ferric antimonate [I4₁/a], at 6 GPa / TASK / largest single-site spin moment (m_max): 4.229 μB
vanadium(III) iodide, 2D sheet / HSE06 hybrid DFT (remark: doubtful: the cells may be in different spin or electronic states, so their differences needn't come from the stated change) / largest single-site spin moment (m_max): 2.191 μB
VBiO₃ [Pm3̄m], on the lattice of AlBiO3 / r2SCAN meta-GGA (remark: doubtful) / largest single-site spin moment (m_max): 1.333 μB
Sc₄Co₂PdZn [R3̄m], spins alternating (0001) planes / DFT (PBEsol) (remark: doubtful) / largest single-site spin moment (m_max): 0.000 μB
wurtz-stannite Cu₂FeSiS₄, spins parallel / DFT (PBEsol) / largest single-site spin moment (m_max): 3.069 μB [observed: Cu2FeSiS4 (Pmn21): ordered moment = 2.9 μB (for Fe, give or take 0.1, at 2 K, by neutron diffraction, on a powder)]
MnGa2Se4 [I-4], spins up-up-down-down / HSE06 hybrid DFT / largest single-site spin moment (m_max): 4.437 μB / energy relative to the ferromagnetically initialized state: -1.198 meV per Mn atom [observed: MnGa2Se4 (I-4): ordered moment = 4.8 μB (for Mn, neutron powder diffraction at 4.2 and 3 K)]
IrSi₄O₁₀ [P4/ncc], on the lattice of CoSi4O10 / LDA+U / largest single-site spin moment (m_max): 1.730 μB
NpAsS [P4/nmm], +1% biaxial strain in the (001) plane / HISS / largest single-site spin moment (m_max): 3.559 μB
Cu2GaVS4 [I-4] / r2SCAN meta-GGA / largest single-site spin moment (m_max): 1.888 μB
In2RuAlO6 [R-3] / HSE06 hybrid DFT / largest single-site spin moment (m_max): 0.879 μB
LuVPO [Pmma], +1% biaxial strain in the (100) plane / r2SCAN meta-GGA / largest single-site spin moment (m_max): 2.052 μB / total energy per atom referenced to zero strain: 2.623 meV per atom / mean in-plane stress σ_∥ (positive = tensile): 2.438 GPa
PbGd₂NiO₅ [Immm] / r2SCAN meta-GGA / largest single-site spin moment (m_max): 6.754 μB
MgCdCo₂O₄ [Cmmm] / HSE06 hybrid DFT / largest single-site spin moment (m_max): 2.744 μB
Ba₂MnB₂O₆ [C2/m], spins ferromagnetic / vdW-DF-cx / largest single-site spin moment (m_max): 4.555 μB
SrAg₂IrF₈ [P2/m], on the lattice of BaAg2IrF8 / HSE06 hybrid DFT / largest single-site spin moment (m_max): 0.805 μB
NiZrO3 [R-3] / HSE06 hybrid DFT / largest single-site spin moment (m_max): 1.738 μB
BaCoC₂O₆ [R3̄m], spins alternating (10-10) planes / r2SCAN meta-GGA / largest single-site spin moment (m_max): 2.656 μB / energy relative to the ferromagnetically initialized state: -380.1 meV per Co atom
LiFeBr2I2 [C2], -0.75% biaxial strain in the (001) plane / rSCAN / largest single-site spin moment (m_max): 3.715 μB
U₂O₂Te [I4/mmm] / r2SCAN meta-GGA / largest single-site spin moment (m_max): 2.745 μB
SrNi₂O₆ [P3̄1m] / HSE12 / largest single-site spin moment (m_max): 0.400 μB
BaMoV₂O₈ [P3̄m1] / DFT (PBEsol) / largest single-site spin moment (m_max): 0.000 μB
Ba₂ScRuO₆ [Fm3̄m] / MGGAC (remark: not the ground state) / largest single-site spin moment (m_max): 2.118 μB [observed: ordered moment = 2.04 μB (for Ru, 3 K, neutron powder diffraction)]
BaFeS2O8 [P-3m1], -1.5% uniaxial strain along [0001] / HSE06 hybrid DFT / largest single-site spin moment (m_max): 3.647 μB / total energy per atom referenced to zero strain: 0.607 meV per atom / longitudinal stress in uniaxial tension (+) or compression (−): -0.885 GPa
Li₂CrBr₄ [C2/m], +0.8% biaxial strain in the (010) plane / vdW-DF-C09 / largest single-site spin moment (m_max): 3.703 μB